DFT results

Calculations on Y2C (space group Cmcm, orthorhombic) with r²SCAN+SOC yield a volume of 24 Å³ per atom. Experiment gives Y2C (R-3m) a volume of 22.71 Å³/atom (diffraction).
With LDA, we obtain for ordered Cd0.75Hg0.25Se (space group R3m, rhombohedral) a volume of 28 Å³ per atom.